Simulation summary

Ag2SnGeBr6 [R3], -3% strain applied along the [0001] axis | HSE | theoretical E_gap: 3.6 eV
TlAgS [P-6m2] | HSE | theoretical E_gap: 0.5 eV
tungsten diphosphide [Immm], lattice parameters set to TaP2 values | MS0 | theoretical E_gap: 0.0 eV [measured: unstrained WP2 (Cmc21): band gap = 0 eV (a metal, no gap)]
Ni2CuAl3 [Cmmm] | PBEsol+DMFT | theoretical E_gap: 0.0 eV
LiVTe2 [P63/mmc] | WC | theoretical E_gap: 0.4 eV
ZrPdGe [P-6m2] | HSE | theoretical E_gap: 0.0 eV
Cs2PdH3Cl [Amm2] | AM05 | theoretical E_gap: 2.5 eV
CuAl3P2Se2 [P-4m2], on the lattice of CuGa3P2Se2 | B3LYP | theoretical E_gap: 2.5 eV
silica [P6322] | LDA | theoretical E_gap: 5.4 eV [measured: SiO2 (quartz, P3121): band gap = 9.0 eV (approximate)]
BaSrNb2O6 [Fm-3m] | HSE | theoretical E_gap: 0.0 eV
Nb3Ru [Immm] | HSEsol+SOC | theoretical E_gap: 0.0 eV
In2GeBr2I2 [C2/m], on the lattice of In2SnBr2I2 | DD-RSH-CAM | theoretical E_gap: 2.0 eV
ZnCdSn3O8 [Cm], +1.5% uniaxial strain along [010] | r2SCAN+D3(BJ)-ATM | theoretical E_gap: 1.9 eV
ilmenite-type LiNbO3 [R-3], +0.5% biaxial strain in the (0001) plane | HSE | theoretical E_gap: 5.5 eV [measured: unstrained LiNbO3 (R3c): band gap = 4.0 eV (approximate)]
BaRh2Ga3 [P6/mmm] | HSE | theoretical E_gap: 0.0 eV
Tl2SnPbTe3 [Cm] | HSE | theoretical E_gap: 0.9 eV